Crystal	Space group	Case	expt.	Theory	Remark	Result
tetragonal Sr4As2O	I4/mmm, no. 139	-	-	r2SCAN	-	crystallographic density Dx 4.46 g/cm^3; signed distance to the hull of all other phases (positive above) -41 meV atom⁻¹; E_coh 4.10 eV/atom
orthorhombic NbIr	Pmma, no. 51	-	NbIr (P4/mmm): volume 15.66 Å³/atom (diffraction)	r2SCAN	-	volume per atom 15.9 Å³ per atom
monoclinic LiPrO2	P2_1/c, no. 14	-	-	r2SCAN	-	κph,a (300 K, r2SCAN BTE) 3.43 W/m·K; lattice thermal conductivity along the b axis at 300 K (BTE, r2SCAN) 2.68 W/m·K; c-axis κ_lat at 300 K from first-principles Boltzmann transport (r²SCAN) 2.85 W/m·K; cutoff MFP giving half of the total lattice thermal conductivity at 300 K by the BTE with the r2SCAN meta-GGA 27.3 nm; average lattice thermal conductivity κL at 300 K without isotope scattering (Boltzmann transport equation, r2SCAN) 3.03 W/m·K; τ_4ph⁻¹/τ_tot⁻¹ for heat-carrying modes (r2SCAN-BTE, T = 300 K) 10.1 %
hexagonal yttrium disilicide (YSi2)	P6/mmm, no. 191	-	-	r2SCAN	-	width of the photon-energy range with indefinite permittivity 0.00 eV; C*ab 4; L* colour parameter 87; colour coordinate a* 0.00; b* value 4; minimum plasma energy over polarizations 5.33 eV
BiZrO4	P-1	-	-	Boltzmann equation in r2SCAN	-	off-diagonal share of the lattice thermal conductivity at 300 K from r2SCAN Boltzmann transport 23.47 %; ratio of κL in the most conductive direction to that in the least conductive at 300 K (Boltzmann transport, r²SCAN) 1.19; lowest directional κL at 300 K (r2SCAN) 2.11 W/m·K; ⟨Γ/ω⟩ (phonon BTE, r2SCAN, 300 K) 3.16 %; κl,avg (300 K, phonon BTE, r2SCAN) 2.34 W/m·K
half-Heusler zirconium nickel tin	F-43m, no. 216	-	-	r2SCAN	-	electronic dielectric permittivity εel (r2SCAN meta-GGA) 19.31
antiperovskite La3InO	-	-	-	r2SCAN+rVV10	-	crystallographic density Dx 7.00 g/cm^3; signed distance to the hull of all other phases (positive above) -76 meV atom⁻¹; E_coh 5.25 eV/atom; density of states at the Fermi energy 0.52 per eV per atom
trigonal SrScIO6	P-31c, no. 163	-	-	r2SCAN	-	modulus of rigidity 44 GPa; modulus of elasticity 114 GPa
orthorhombic Sr3Ni2O5	Immm, no. 71	-	-	r2SCAN+DMFT at 600 K with no U on the anions	-	ratio of DMFT to DFT optical spectral weight up to 0.5 eV 49 %; daylight transmittance of a 10 nm film of the metal from dynamical mean-field theory 78 %; share of incident solar energy absorbed by a flat surface in DMFT 80.1 %; absorption coefficient at a wavelength of 5000 nm from dynamical mean-field theory 6.9 per μm; DMFT reflectance at 5000 nm 41 %; paramagnetic gap from the DMFT optics calculation 0.0 eV
diamond cubic Si	Fd-3m	temperature: 300	thermal conductivity 145 W/(m K)	r2SCAN	-	c-axis κ_lat at 300 K from first-principles Boltzmann transport (r²SCAN) 163.08 W/m·K
platinum cobaltate delafossite	-	-	-	r2SCAN, for the best-conducting or the mean polarisation	above a zero of ε1 at 1.81 eV that is too damped to count	lowest plasmon resonance energy (max-conductivity or avg. polarization) 5.24 eV
tetragonal Mg2HgCdS4	I-42m, no. 121	-	-	Boltzmann equation in r2SCAN	-	off-diagonal share of the lattice thermal conductivity at 300 K from r2SCAN Boltzmann transport 3.00 %; ratio of κL in the most conductive direction to that in the least conductive at 300 K (Boltzmann transport, r²SCAN) 2.25; 300 K lattice thermal conductivity (LTC) in the lowest-κ direction from r2SCAN Boltzmann transport calculations 2.11 W/m·K; ⟨Γ/ω⟩ (phonon BTE, r2SCAN, 300 K) 2.30 %; r²SCAN-calculated mean κph at 300 K 3.86 W/m·K